Calculated properties

We ran PBEsol on Ge2SiC [P3m1] and found that its average DOS within approximately ±0.4 eV of the Fermi level is 0.178 states/eV per atom.
We ran BLYP on the (11-20) surface of NaYS2 [R-3m] (4.0 Å film) and found that its ionization potential (IP) is 5.15 eV.
We ran PBEsol on a neutral vacancy on the cobalt sublattice (V_Co) in C15 TiCo2 [Fd-3m] (24-atom host supercell) and found that its average DOS within approximately ±0.4 eV of the Fermi level is 1.405 states/eV per atom, its spin polarization around the Fermi energy is -18.48 %, its total spin magnetic moment of the cell is 6.845 μ_B and its maximum site-projected spin moment is 0.693 μ_B.
When Sb substituting for S (site 4 of 4) in NbW2MoS8 [P-6m2] (12.5% Sb) is calculated with PBE (remark: doubtful), the average DOS within approximately ±0.4 eV of the Fermi level is 0.121 states/eV per atom.
When the (110) face of face-centered cubic titanium (film thickness 18.6 Å) is calculated with r2SCAN, the electron work function is 3.28 eV. Measurements on Ti (P63/mmc) find a work function of 4.3 eV.
When the (0001) face of corundum vanadium sesquioxide [R-3c] (film thickness 9.5 Å) is calculated with r2SCAN+D3(BJ)-ATM, the average DOS within approximately ±0.2 eV of the Fermi level is 0.483 states/eV per atom.
When ordered Ba0.75Sr0.25MnO3 [P-3m1] is calculated with SevenNet-l3i5 (machine-learned potential) (remark: not the ground state), the B0 is 104 GPa.
We ran PBE+D3 on a sheet of BiSb3Se3Te3 [Pm] (2-layer) (remark: doubtful) and found that its electron affinity (EA) is 4.23 eV.
We ran PBEsol on RbCuBr3 [Pbcn] (remark: not the ground state) and found that its calculated energy gap is 0.00 eV.
When the (010) face of ordered Ga0.5Al0.5P0.75As0.25 [Cm] (film thickness 3.9 Å) is calculated with RPBE, the electron affinity (EA) is 3.63 eV.
When ordered Ta1.5Nb1.5W [Pmmm] is calculated with r2SCAN, the volume is 17.4 A^3/atom.
When Al substituting for Co in CoF2 [P42/mnm] (under -1.6% of biaxial strain in the (001) plane, 1 in 8) is calculated with PBEsol, the total spin magnetic moment of the cell is 20 μ_B and the maximum site-projected spin moment is 2.470 μ_B.
When ordered Mg1.5Zn0.5SnO4 [R-3m] is calculated with MACE-MPA-0 (machine-learned potential), the polycrystalline transverse sound velocity is 3.533 km/s and the Debye temperature from elastic constants is 518.4 K.
We ran HSE06@PBE on the (11-20) face of ordered Cd0.5Zn0.5Se [R3m] (film thickness 4.1 Å) and found that its calculated lowest direct band-gap energy E_dir is 3.012 eV. In the lab, bulk Cd0.5Zn0.5Se (alloy, F-43m) shows a band gap of 2.1 eV (experimental value quoted from Adachi's 2009 compilation).
We ran PBE0 on 4H-Ge [P63/mmc] and found that its calculated largest energy gap near the Fermi level is 1.234 eV and its calculated HOMO-LUMO energy gap ΔEHL is 1.234 eV.
We ran PBEsol on RuS2 (ruthenium disulfide) [Pnnm] and found that its calculated lowest direct band-gap energy E_dir is 1.441 eV. As measured, RuS2 (Pa-3) has a smallest direct gap of 1.85 eV.
When Ni3Ga [Pm-3m] is calculated with PBE, the ΔHf is -0.29 eV per atom.
When a neutral Se-on-In antisite (next to 1 In and 3 S) in In2SeS [Pmn21] (32-atom cell) is calculated with PBEsol, the mean outward relaxation of the nearest neighbours around the defect is 0.097 Å and the largest displacement of a host atom is 0.471 Å.
We ran PBE on the (001) face of Ni3Sn4 [C2/m] (film thickness 10.2 Å) and found that its average DOS within approximately ±0.2 eV of the Fermi level is 0.598 states/eV per atom.
We ran HSE06@PBE on the (11-20) face of MgSiN2 (magnesium silicon nitride) [R3m] (film thickness 4.6 Å) and found that its calculated lowest direct band-gap energy E_dir is 2.614 eV. In the lab, MgSiN2 (Pna21) shows a smallest direct gap of 6.35 eV (film, optical transmittance).
We ran rev-vdW-DF2 on a sheet of ordered MoTe1.5S0.5 [Cm] (1 layer thick) (remark: doubtful) and found that its ionization potential (IP) is 5.41 eV.
We ran PBE on the (010) face of ZrTa [Cmmm] (film thickness 7.2 Å) (remark: doubtful: it includes the strain energy of another functional's geometry) and found that its γ_surf is 1.61 J/m².
When a (001) film of CaSi (calcium monosilicide) (film thickness ~10 Å) is calculated with PBEsol, the lattice parameter a is 4.479 Å, the lattice constant b is 10.68 Å, the mean NN distance is 2.729 Å and the thickness d from the bottommost to the topmost atom is 8.193 Å.
We ran r2SCAN on a neutral vacancy on the lead sublattice (V_Pb) in Pb2AlNbO6 [Pm] (supercell size: 30 atoms, reference: pure elements) (remark: doubtful) and found that its formation energy E_f is 4.27 eV.
When the (100) surface of Ru2GaP [P21] (9.5 Å film) is calculated with PET-OMAD-S (machine-learned potential), the γ_surf is 2.22 J/m².
When Ti4InC2Sb [P-6m2] is calculated with PBE, the average DOS within approximately ±0.4 eV of the Fermi level is 0.521 states/eV per atom.
When the (110) face of cubic gallium phosphide (film thickness 11.7 Å) is calculated with PBE, the ionization potential (IP) is 5.32 eV. When it is measured, the ionisation energy is 5.98 eV (single crystal, (110) face, 1x1 surface).
When a sheet of ordered Sn0.5Ge0.5Se2 [P2/m] (2-layer) is calculated with PBE+D3(BJ) (remark: doubtful), the electron work function is 5.68 eV.
We ran r2SCAN on the (100) surface of D022 TaAl3 [I4/mmm] (3.8 Å film) and found that its calculated energy gap is 0.00 eV. As measured, bulk TaAl3 (I4/mmm) has a band gap of 0 eV (metallic, no gap).
We ran PBEsol on the (10-10) face of PtAu [R-3m] (film thickness 5.7 Å) and found that its electron work function is 5.56 eV.
When the (0001) surface of hcp Cd [P63/mmc] (7.9 Å film) is calculated with PBE, the γ_surf is 0.26 J/m². As measured, Cd (phase not stated) has a mean surface energy of 0.67 J/m² (573 K).
When 2H-LaBr2 [P63/mmc] is calculated with PBE+D3(BJ), the lattice parameter a is 4.076 Å, the lattice parameter c is 13.69 Å, the mass per unit volume is 5.037 g/cc, the mean NN distance is 3.034 Å and the average interlayer spacing is 6.844 Å. Experiment gives it a = 4.099, c = 13.9 Å (diffraction).